Calculated properties

1. TiRh2Al [No. 123]: MS-PBEl volume 14.2 Å³ per atom
2. KMgCdInSe2S2 [No. 5]: GW (G0W0@r2SCAN) calculated band gap 2.89 eV
3. CuAg [No. 141]: r2SCAN+SOC energy of formation 0.13 eV per atom
4. TlSe3Cl [No. 160]: r2SCAN calculated band gap 1.17 eV
5. Ta2O5 [No. 65], under +1.2% shear between [100] and [010]: HISS+SOC calculated smallest direct gap 4.989 eV [measured: unstrained Ta2O5 (Amm2): band gap = 4.0 eV (powder, diffuse reflectance)]
6. NiInSn [Ima2]: PET-OMat-S (machine-learned potential) volume 19.0 Å³ per atom
7. Mg3BN3 [No. 123], ε_[001] = -1.2%, uniaxial: r2SCAN lattice constant a 3.092 Å, lattice constant c 7.748 Å, density 2.820 g/cm³, mean distance to the nearest neighbour 1.741 Å, shortest distance from N to its first shell of neighbours 1.338 Å, longest distance from N to its first shell of neighbours 2.186 Å [measured: Mg3BN3 (hexagonal, Mg3BN3(I), low-pressure phase, P63/mmc): density = 2.4 g/cm³ (calculated from lattice parameters)]
8. LaAuAs [No. 194]: LDA volume 22.6 Å³ per atom
9. Nb2Ta2CN3 [No. 6]: PBEsol+DMFT calculated band gap 0.00 eV
10. Hf2SiO [No. 194], +1.5% (0001) biaxial strain: HSE06 energy relative to the unstrained cell 5.140 meV/atom, mean in-plane stress, positive in tension 3.471 GPa
11. Sc3Co6ZnIn2 [No. 12]: HISS+SOC density of states within about 0.4 eV of the Fermi level 0.260 states/eV per atom
12. YAu2In [No. 225], keeping the ZrAu2In lattice: r2SCAN (remark: doubtful) mean Fermi velocity 8.871 10⁵ m/s
13. ordered Rb2PdSe0.5S1.5 [No. 8]: PBEsol energy of formation -0.92 eV per atom
14. Zr2TiS2Se4 [P3m1]: HSE06+D3(BJ) energy of formation -1.53 eV per atom
15. SrCaZn [No. 129]: PBEsol density of states within about 0.2 eV of the Fermi level 1.186 states/eV per atom
16. ordered Mg0.8Zn0.2S0.4Te0.6 [No. 44]: optB88-vdW (remark: doubtful: it includes the strain energy of another functional's geometry) energy of formation -1.08 eV per atom
17. SrMg2InZn [No. 107], keeping the SrMg2InSn lattice: MS-B86bl density of states within about 0.2 eV of the Fermi level 0.622 states/eV per atom
18. In3GaNAs3 [No. 38]: r2SCAN density 5.747 g/cm³, mean distance to the nearest neighbour 2.395 Å, lattice constant a 4.011 Å, lattice constant b 8.206 Å, lattice constant c 11.46 Å, mean distance from the N site to its 4 nearest neighbours 2.256 Å
19. Cs2PbH4 [No. 139]: vdW-DF2 calculated smallest direct gap 0.911 eV
20. Al2O3 [No. 62]: B3LYP+SOC calculated smallest direct gap 5.972 eV [measured: Al2O3 (α, R-3c): band gap = 8.8 eV (300 K)]
21. Zr2V2W3 [No. 166]: r2SCAN+D3(BJ) volume 16.4 Å³ per atom
22. Co8Al3C [No. 89], keeping the W8Al3C lattice: rSCAN density of states within about 0.4 eV of the Fermi level 0.731 states/eV per atom, spin polarisation near the Fermi level -53.54 %, largest spin moment on one atom 1.796 μB
23. CrReNi8 [No. 83]: r2SCAN density 10.85 g/cm³, mean distance to the nearest neighbour 2.460 Å, lattice constant a 5.568 Å, lattice constant c 3.493 Å, mean distance from the Re site to its 12 nearest neighbours 2.495 Å
24. ZrPtPb [F-43m]: PBEsol energy of formation -0.75 eV per atom
25. CdSnZn2Te4 [No. 12], +3% (010) biaxial strain: PBEsol volume 26.4 Å³ per atom
26. ordered InAs0.25Sb0.75 [No. 160]: MACE-MPA-0 (machine-learned potential) lowest optical phonon at the zone centre (negative if imaginary) 28.82 cm⁻¹
27. LuAg2 [No. 139]: r2SCAN resistivity times mean free path, ρλ (in the basal plane) 15.69 10⁻¹⁶ Ω m², resistivity times mean free path, ρλ (along c) 16.75 10⁻¹⁶ Ω m²
28. CrGa2Se4 [No. 164]: rVV10 elastic constant C13 20.01 GPa, elastic constant C33 61.78 GPa, elastic constant C44 8.61 GPa, largest spin moment on one atom 3.368 μB, Poisson's ratio (Hill average) 0.345
29. In6PSb5 [No. 156]: HSE06 calculated band gap 0.00 eV
30. NbPt2 [No. 139]: SCAN volume 16.0 Å³ per atom [measured: NbPt2 (Immm): volume = 15.60 Å³/atom (diffraction)]
31. CaBa2Br6 [No. 166]: r2SCAN+rVV10 density 3.866 g/cm³, mean distance to the nearest neighbour 3.130 Å, lattice constant a 4.733 Å, lattice constant c 52.75 Å, mean distance from the Ba site to its 6 nearest neighbours 3.188 Å
32. ZrNbSiC [P-6m2]: r2SCAN-L energy of formation -0.69 eV per atom